DFT results

Q: What does HSE06 give for spinel Y<sub>2</sub>MgTe<sub>4</sub>?
A: The calculated smallest direct band-gap energy E<sub>g</sub>,dir is 1.30 eV.

Q: What does r2SCAN give for praseodymium iron cobalt silicide (Pr<sub>2</sub>FeCoSi<sub>6</sub>) (Cm)?
A: The ΔE<sub>f</sub> is -0.52 eV/atom.

Q: What does DD-r2SCANH with spin-orbit coupling give for wolframite-type GaTaO<sub>4</sub>?
A: The calculated band gap E<sub>g</sub> is 5.98 eV.
In the lab, GaTaO4 (P2/c) shows a band gap of 4.61 eV (powder, diffuse reflectance).

Q: What does r2SCAN give for Al<sub>4</sub>CO<sub>4</sub> (Cmc2<sub>1</sub>)?
A: The hydrogenic donor binding energy is 183.05 meV, the a<sub>B</sub>* of a hydrogen-like donor is 6.8 Å and the static dielectric constant for point-charge screening is 5.9.

Q: What does r2SCAN give for Ni2Rh2Pt (I4/mmm)?
A: The largest site-resolved magnetic moment is 0.94 μ_B, the magnetization is 0.00 T, the abs(P(E<sub>F</sub>)) is 0.0 % and the FM stabilisation energy against the most favourable competing order is -5 meV per magnetic atom.

Q: What does r2SCAN give for calcium osmium hydride (Ca<sub>2</sub>OsH<sub>6</sub>) (Fm-3m)?
A: The magnetic moment is 0.00 μB per atom.

Task: estimate the Quantum ESPRESSO (PBE) result for a 10 µm thick 4H-GaN layer with a doping concentration of 1 × 10¹⁶ cm⁻³.
Answer: reverse breakdown voltage 1040 V, log10 tunneling leakage at breakdown -0.0324 A/cm² and hole impact ionization threshold energy 2.88 eV

Q: What does r2SCAN give for MoB<sub>2</sub>P<sub>4</sub> (P6<sub>3</sub>/mmc)?
A: The average volume per atom is 13.6 Å³ per atom.

Task: estimate the r2SCAN result for Ta<sub>4</sub>NbC<sub>4</sub>H (I4/m).
Answer: average volume per atom 11.0 Å³ per atom

Task: estimate the DFT code (r2SCAN) result for germanium containing 10^19.92 Ga atoms/cm³ and 10^20 Sn atoms/cm³ as grown in a 10^−6 bar hydrogen ambient at 900 °C.
Answer: log₁₀ of the valence-band hole concentration in cm⁻³ 19.92, acceptor level above the valence band maximum 0.00847 eV and dopant supersaturation -0.376 eV

Q: What does r2SCAN give for Li2Si2O5 (Ccc2)?
A: The magnetic moment is 0.00 μB per atom.

Q: What does r2SCAN give for Pb2WO5 (C2/m)?
A: The calculated density is 7.98 g/cm3, the signed distance to the hull of all other phases (positive above) is 4 meV atom⁻¹ and the atomization energy per atom is 5.35 eV/atom.

Task: estimate the r2SCAN result for calcium lanthanum silver silicide (CaLaAgSi<sub>2</sub>) (Cmcm).
Answer: average volume per atom 23.6 Å³ per atom

Task: estimate the r2SCAN result for the (10-14) surface of ScThN2 (R-3m).
Answer: surface energy per unit area 1.01 J/m²

Q: What does HSE06 give for LuGeSbO<sub>6</sub> (P312)?
A: The calculated band gap E<sub>g</sub> is 5.32 eV.

Task: estimate the PBE result for thorium sulfide (Th<sub>8</sub>S<sub>7</sub>) (Fm-3m).
Answer: magnetic moment 0.00 μB per atom

Task: estimate the r2SCAN result for a (111)-oriented surface of YPt intermetallic (Pm-3m).
Answer: workfunction 3.20 eV

Task: estimate the PBE result for LiS (Fm-3m).
Answer: ΔE<sub>f</sub> -0.53 eV/atom

Q: What does r2SCAN give for TbIrSn intermetallic (P-62m) (remark: 4f levels left out)?
A: The calculated band gap E<sub>g</sub> is 0.00 eV.

Q: What does PBE give for Pt2Ga (Fm-3m)?
A: The ΔE<sub>f</sub> is -0.48 eV/atom.

Task: estimate the DFT code (PBEsol) result for SiC: 4H-SiC with 2 C added and 1 Si removed, structure 0620be.
Answer: energy relative to the starting structure 0.80 eV

Task: estimate the r2SCAN result for LaIrGa (Pnma).
Answer: average volume per atom 20.8 Å³ per atom

Task: estimate the r2SCAN ΔSCF with a full core hole result for a surface of H<sub>3</sub>CO–Si–CH<sub>2</sub>–Si(O)–NH<sub>2</sub> dimers subjected to a strain of +0.2%.
Answer: ΔBE(O 1s) 0.10 eV, ΔBE(N 1s) 0.12 eV, Si(2p) core-electron binding energy shift at the left atom 1.21 eV and shift in 2p binding energy of the Si atom on the right 1.35 eV

Q: What does our DFT code (r2SCAN) give for SnS incorporating 10% SnSe and 10^18.55 potassium atoms per cm³, grown at 400 °C with anion share 1 under a hydrogen pressure of 10^−1.5 bar and subsequently heat-treated at 400 °C (remark: hydrogen from H2 or its compound with the anion, whichever gives it the lower chemical potential)?
A: The log₁₀ of the valence-band hole concentration in cm⁻³ is 19.79, the common logarithm of the solubility per cubic centimeter is 18.69 and the dopant supersaturation is -0.0193 eV.

Task: estimate the r2SCAN result for Nd2NiCuC4 (Pmm2) (remark: 4f levels left out).
Answer: calculated band gap E<sub>g</sub> 0.00 eV

Q: What does our DFT code (PBEsol) give for Si: silicon with 1 P added and 3 Si removed, in charge state −1, structure 756b49?
A: The energy relative to the starting structure is -0.46 eV.

Q: What does r2SCAN give for TiNb<sub>4</sub>GaSn<sub>2</sub> intermetallic (I4/mcm)?
A: The magnetic moment is 0.00 μB per atom.

Task: estimate the r2SCAN result for AcB<sub>3</sub>O<sub>6</sub> (C2/c).
Answer: magnetic moment 0.00 μB per atom

Task: estimate the r2SCAN result for delafossite AuAlO<sub>2</sub>(01-12) surface (R-3m).
Answer: surface energy per unit area 1.01 J/m²

Task: estimate the r2SCAN result for Ba<sub>3</sub>Pd<sub>2</sub>Ag<sub>2</sub> intermetallic (Immm).
Answer: calculated density 6.55 g/cm3, signed distance to the hull of all other phases (positive above) 40 meV atom⁻¹, atomization energy per atom 3.29 eV/atom and DOS at the Fermi level 0.47 per eV per atom

Task: estimate the r2SCAN result for ThCr2Si2-type YIr<sub>2</sub>Si<sub>2</sub>(103) surface.
Answer: surface energy per unit area 1.87 J/m²

Q: What does r2SCAN+rVV10 give for Ba<sub>2</sub>CuO<sub>2</sub>I (C2/m)?
A: The calculated band gap E<sub>g</sub> is 2.25 eV.